Simulation summary

PBE gives In2GaAlP4 (space group Fmm2) an atomic volume of 23 Å^3/atom. PBE+D4 gives CuCaOSe (space group Pmmm, no. 47) an atomic volume of 18 Å^3/atom. Experimentally, SbO2 (Pna21) at ambient pressure has a volume of 12.83 Å³/atom (diffraction). PET-OMat-S (machine-learned potential) gives SbO$_2$ (antimony tetroxide) (space group Fm-3m, no. 225) (P = 16 GPa) an atomic volume of 11 Å^3/atom. PBE predicts that NiAgPt2 (space group P4/mmm) has an atomic volume of 15 Å^3/atom. PBE predicts that Fe3Co3Ni4 (space group P4mm) (-1% uniaxial strain along [001]) has an atomic volume of 11 Å^3/atom. r²SCAN predicts that SnCd$_2$MgO$_4$ (space group P3m1, no. 156) has an atomic volume of 16 Å^3/atom. SevenNet-l3i5+D3(BJ) (machine-learned potential) gives Ga$_4$TeSe$_2$S (space group P3m1, no. 156) (under uniaxial strain of +1% in the [11-20] direction) an atomic volume of 26 Å^3/atom. PBEsol predicts that CoFeMn (space group P3m1, no. 156) (under uniaxial strain of +0.8% in the [11-20] direction) has an atomic volume of 10 Å^3/atom. PBE gives ZrAl$_2$BaO$_6$ (space group P4/mmm, no. 123) an atomic volume of 11 Å^3/atom. GFN1-xTB (tight binding) gives ordered Si$_{0.5}$Ge$_{0.5}$ (space group P3m1, no. 156) ((0001) plane strained biaxially by +3.6%) an atomic volume of 24 Å^3/atom. SevenNet-l3i5 (machine-learned potential) gives Cu$_5$AgI$_6$ (space group Pm, no. 6) (under uniaxial strain of -0.75% in the [010] direction) an atomic volume of 29 Å^3/atom. PBE+D3(BJ) predicts that ScB$_7$N$_8$ (space group P-6m2, no. 187) has an atomic volume of 10 Å^3/atom. PBE predicts that MnCoFe3Ni3 (space group P-4m2) (remark: not the ground state) has an atomic volume of 11 Å^3/atom. Measurements on Ba (Im-3m) find a volume of 62.50 Å³/atom (5 K, diffraction). PBE+D3(BJ) predicts that bcc barium has an atomic volume of 62 Å^3/atom. r²SCAN predicts that ordered Zr$_{0.5}$Hf$_{0.5}$N (space group P4/mmm, no. 123) has an atomic volume of 12 Å^3/atom. PBEsol gives ordered TaSi$_{0.5}$Ge$_{0.5}$ (space group Pmmm, no. 47) an atomic volume of 16 Å^3/atom. PBE gives BiScPb$_2$O$_6$ (space group P4/mmm, no. 123) (P = 1.5 GPa) an atomic volume of 15 Å^3/atom. PBE gives ordered Mg$_{0.25}$Zn$_{0.75}$O (space group Amm2, no. 38) an atomic volume of 13 Å^3/atom. GFN1-xTB (tight binding) gives ordered Si$_{0.5}$Ge$_{0.25}$Sn$_{0.25}$ (space group P-4m2, no. 115) ((001) plane strained biaxially by -1%) an atomic volume of 25 Å^3/atom. PET-OMat-S+D3(BJ) (machine-learned potential) gives ordered InP$_{0.4}$As$_{0.6}$ (space group C2, no. 5) an atomic volume of 27 Å^3/atom. PET-MAD-S 1.6 (machine-learned potential) predicts that Y$_3$SiF$_5$ (space group P-62m, no. 189) has an atomic volume of 17 Å^3/atom. LDA predicts that CrLi$_2$Se$_2$ (space group P-4m2, no. 115) has an atomic volume of 19 Å^3/atom. Experimentally, ZnSe (F-43m) has a volume of 22.76 Å³/atom (diffraction). SevenNet-l3i5 (machine-learned potential) predicts that ZnSe (zinc selenide) (space group P3m1, no. 156) has an atomic volume of 24 Å^3/atom. LDA predicts that Al$_2$In$_4$N$_3$Sb$_3$ (space group Cm, no. 8) has an atomic volume of 20 Å^3/atom.